DFT results

Crystal	Space group	Case	Functional	Computed energy gap [eV]	experimental value
intermetallic MgRh5	R32	at 3 GPa	HSE	0.00	-
AlB2-type scandium diboride	-	-1.6% equibiaxial strain in (0001)	HSE12s	0.00	unstrained ScB2 (P6/mmm): band gap 0 eV (a metal, no gap)
TeSe3O12	P2	-	LDA	1.05	-
barium triselenide	P-42_1m	-	PBE0	2.65	band gap 1.6 eV (powder, optical absorption edge)